First-principles data

Formula; Space group; System; Functional; Remark; Mean atomic volume [Å3/atom]; measured
Cu2NiBa; R-3m, rhombohedral; -; WC; -; 19.9; -
SnZrScC; P63mc, hexagonal; -; HSE06; -; 18.0; -
Ti2SSe3; Pm; -3% uniaxial strain along [100]; HSE06+D3(BJ); -; 19.2; -
Ta2Nb3N5; P-6m2; -; r2SCAN; -; 10.8; -
GaV4GeC2; P-6m2, hexagonal; -; r2SCAN+SOC; -; 11.8; -
PtCl3I; C2/m, monoclinic; -2.4% (001) biaxial strain; r2SCAN+D3(BJ); -; 24.7; -
LaY2InN; P4/mmm; -; r2SCAN; -; 24.0; -
ScLi2RbP2; P-3m1, trigonal; -; PBEsol; -; 20.3; -
Cd2Sn2S3Te; Amm2; -; rVV10; -; 25.6; -
RhTlF6; R-3, rhombohedral; -; WC; -; 13.8; -
Fe2Sr2OS2F2; I4/mmm, tetragonal; -; HSE12; -; 16.5; volume 16.32 Å³/atom (293 K, diffraction)
Li4Cs2AsSb; Pmm2, orthorhombic; -; HSEsol+SOC; -; 28.3; -
SnPb3S4; R-3m, rhombohedral; +2.4% (0001) biaxial strain; HSE06; -; 26.7; -
Mo7Al; P4/mmm, tetragonal; -; PET-OMat-S (machine-learned potential); -; 15.6; -
Cu4Sn; I4/m; +1.6% biaxial strain in the (001) plane; PET-MAD-S 1.6 (machine-learned potential); -; 13.6; -
In4SSe; C2/m, monoclinic; -; LDA; -; 24.7; -
AlHg2LiSe4; I-4, tetragonal; -; r2SCAN+D3(BJ); -; 25.5; -
GaAgPd4P; P4/mmm, tetragonal; -; r2SCAN+D3(BJ); -; 14.9; -
Al2InScN4; R-3m, rhombohedral; under 7.5 GPa; r2SCAN; -; 9.8; -
Li2CsF3; I4/mmm, tetragonal; -; PBEsol; -; 13.3; -
ZnIr3W2; P4/mmm, tetragonal; -; PBEsol; -; 14.3; -
MoHf2S6; R-3; -; rVV10; -; 21.4; -
Mn8Co; I4/mmm, tetragonal; -; HSE06; "not the ground state; doubtful"; 10.2; -
AlGa2InP2N2; Pmm2, orthorhombic; -; r2SCAN; -; 16.4; -
In3TeS2; C2/m, monoclinic; -; PBEsol+D3(BJ); -; 28.3; -
Ga4CdP4Se; R3m, rhombohedral; +1% uniaxial strain parallel to [0001]; r2SCAN+SOC; -; 21.8; -
BiIn4Sb3; I4mm, tetragonal; under 1 GPa; MACE-MPA-0 (machine-learned potential); -; 29.9; -
Y2ZnCo3; R-3m; -; PET-OMat-S (machine-learned potential); -; 16.0; -
HgAcO6I; P312, trigonal; +3% (0001) biaxial strain; MACE-MPA-0 (machine-learned potential); -; 16.4; -
NiYB2; Amm2, orthorhombic; -; rev-vdW-DF2; -; 13.5; -
Al3AgSc3Ge2; P-62m, hexagonal; -; AM05; -; 17.6; -
TlNaS; P3m1, trigonal; -; PBEsol; -; 26.4; -